First-principles data

Calculations on a neutral Te vacancy in vacancy-ordered double perovskite cesium hexabromotellurate(IV) in Fm$\bar{3}$m (36-atom cell) with HSE06 hybrid DFT yield a computed max. energy gap near E$_F$ of 2.103 eV and a computed E$_{LUMO}$ − E$_{HOMO}$ of 2.103 eV. When undoped Cs2TeBr6 (Fm-3m) is measured, the optical gap is 2.68 eV (powder, UV-visible absorption).
Calculations on an intermetallic PtAu(101) slab in P4/nmm (10.6 Å film) with BEEF-vdW yield an electronic density of states near the Fermi level (within about 0.2 eV) of 0.779 states/eV per atom.
With DFT-LDA, we obtain for a neutral Pd vacancy in Mg3Pd in P63cm (24-atom cell, Mg-rich) a formation enthalpy of 0.64 eV.
With r2SCAN meta-GGA, we obtain for intermetallic LaAg$_4$Zn in F$\bar{4}$3m an electronic density of states near the Fermi level (within about 0.4 eV) of 0.444 states/eV per atom.
Calculations on a substitutional Ag impurity at the Cu site (site 3 of 5) in intermetallic Pt$_7$Cu$_5$ in P4mm (10% Ag) with r2SCAN meta-GGA yield an electronic density of states near the Fermi level (within about 0.4 eV) of 0.949 states/eV per atom.
With SG4, we obtain for neutral interstitial Li in Cd$_3$Zn$_2$S$_3$Se$_2$ in Imm2 (30-atom cell) a computed max. energy gap near E$_F$ of 0.910 eV and a computed E$_{LUMO}$ − E$_{HOMO}$ of 0.000 eV.
With SevenNet-0+D3(BJ) (machine-learned potential), we obtain for ordered HgSe$_{0.2}$Te$_{0.8}$ in Cm a lowest zone-center optical phonon frequency (negative if imaginary) of 10.08 cm⁻¹.
With r2SCAN meta-GGA, we obtain for Li2In4Bi2SeS3 in C2 a crystallographic density D$_x$ of 5.271 g/cm³, a mean nearest-neighbor separation of 2.566 Å, a length of lattice vector a of 6.203 Å, a b of 17.46 Å, a lattice parameter c of 6.202 Å and a conventional unit cell angle β of 90.29 degrees.
With r2SCAN-L, we obtain for intermetallic CoAgAl$_2$ in P$\bar{3}$m1 (remark: doubtful: it includes the strain energy of another functional's geometry) a heat of formation of -0.19 eV per atom.
With r2SCAN+SOC, we obtain for a neutral Te vacancy (site 4 of 5) in Ge$_2$BiInTe$_5$ in P3m1 (36-atom cell, from the pure elements) (remark: doubtful: it includes the strain energy of another functional's geometry) a formation enthalpy of 0.87 eV.
Calculations on the (100) facet of AgCuSb (silver copper antimonide) in I4/mmm (8.3 Å film) with BEEF-vdW yield a vacuum work function of 4.54 eV.
Calculations on Ba$_3$SeTe$_2$ in P$\bar{3}$m1 with DFT (PBEsol) yield a mean atomic volume of 39.6 A^3/atom.
Calculations on the (001) surface of ScAu3 in Pmmn (14.9 Å film) with LDA (VWN) yield an electronic density of states near the Fermi level (within about 0.2 eV) of 0.467 states/eV per atom.
Calculations on intermetallic EuIrSn$_2$ in Cmcm with HISS yield a computed band gap E$_g$ of 0.00 eV.
With DD-RSH-CAM, we obtain for RbKSe$_5$ (rubidium potassium selenide) in Cm a computed max. energy gap near E$_F$ of 1.727 eV and a computed E$_{LUMO}$ − E$_{HOMO}$ of 1.727 eV.
Calculations on the (110) facet of YWC$_2$ (yttrium tungsten carbide) in Pnma (5.8 Å film) with mTASK yield an electronic density of states near the Fermi level (within about 0.2 eV) of 0.253 states/eV per atom.